Computed values

We ran r2SCAN on orthorhombic perovskite sodium magnesium fluoride (ε_biax = +2.25% in the (001) plane, all other strains zero) (remark: without LO-TO splitting) and found that its highest optical phonon frequency at Γ is 476 cm-1.
When Lu3Mn3Ga2Si in P-6, no. 174 (AFM, alternating (0001) planes) is calculated with PBEsol, the atomic volume is 17.3 Å³/atom. As measured, Lu3Mn3Ga2Si (P-62m) has a volume of 18.78 Å³/atom (diffraction).